Volume: theory against experiment

C2H5ClN6PbS (P21/c)
- calculated, r2SCAN+rVV10: 11.98 Å³/atom
- lab: 12.27 Å³/atom (296 K, diffraction)

NdRh3B2 (P6/mmm)
- calculated, r2SCAN+rVV10: 13.32 Å³/atom
- calculated, r2SCAN: 13.43 Å³/atom
- lab: 13.33 Å³/atom (diffraction)

ikaite (CaCO3·6H2O)
- calculated, r2SCAN+rVV10: 7.79 Å³/atom
- calculated, r2SCAN+D3: 7.84 Å³/atom
- lab: 8.22 Å³/atom (233 K, diffraction)
- lab: 8.20 Å³/atom (diffraction)

C3H9Cl2CuNO2 (P21/c)
- calculated, r2SCAN+rVV10: 10.46 Å³/atom
- lab: 11.07 Å³/atom (273 K, diffraction)

Au2PbP2 (Cmcm)
- calculated, LDA: 20.23 Å³/atom
- calculated, r2SCAN: 21.15 Å³/atom
- calculated, PBE: 21.67 Å³/atom
- lab: 20.64 Å³/atom (diffraction)

C6H5ClN6 (Pc)
- calculated, r2SCAN+rVV10: 10.73 Å³/atom
- lab: 11.41 Å³/atom (293 K, diffraction)

C15 TiCo2 (Fd-3m)
- calculated, PBEsol: 11.69 Å³/atom
- calculated, LDA: 11.37 Å³/atom
- calculated, PBE: 12.28 Å³/atom
- lab: 12.55 Å³/atom (diffraction)

BaCu9Ge4 (I4/mcm)
- calculated, r2SCAN: 14.67 Å³/atom
- calculated, PBEsol: 14.39 Å³/atom
- lab: 14.91 Å³/atom (diffraction)

KSiH3 (Pnma)
- calculated, HSEsol: 15.29 Å³/atom
- calculated, HSE06+D3: 14.76 Å³/atom
- calculated, r2SCAN+rVV10: 15.31 Å³/atom
- lab: 16.26 Å³/atom (diffraction)

C10H24N2O4 (C2/m)
- calculated, r2SCAN+rVV10: 8.4 Å³/atom
- calculated, MACE-MPA-0+D3(BJ) (machine-learned potential): 8.861 Å³/atom
- calculated, rVV10: 8.477 Å³/atom
- lab: 9.15 Å³/atom (298 K, diffraction)

C2H8MnN10 (P21)
- calculated, r2SCAN+rVV10: 9.89 Å³/atom
- lab: 10.64 Å³/atom (173 K, diffraction)

C9H10N2O (P-1)
- calculated, r2SCAN+rVV10: 8.47 Å³/atom
- lab: 9.96 Å³/atom (diffraction)
- lab: 9.21 Å³/atom (296 K, diffraction)

tetragonal Zn2TiO4
- calculated, r2SCAN: 10.77 Å³/atom
- calculated, HSE06: 10.82 Å³/atom
- calculated, PBEsol: 10.74 Å³/atom
- lab: 10.81 Å³/atom (diffraction)

C2H8Cl6CuNZr (P21/c)
- calculated, r2SCAN+rVV10: 14.69 Å³/atom
- lab: 15.15 Å³/atom (293 K, diffraction)

β-Tl2UO2(TeO3)2
- calculated, r2SCAN+rVV10: 17.65 Å³/atom
- lab: 18.07 Å³/atom (193 K, diffraction)

TmP5O14 (C2/c)
- calculated, r2SCAN: 12.62 Å³/atom
- lab: 12.58 Å³/atom (diffraction)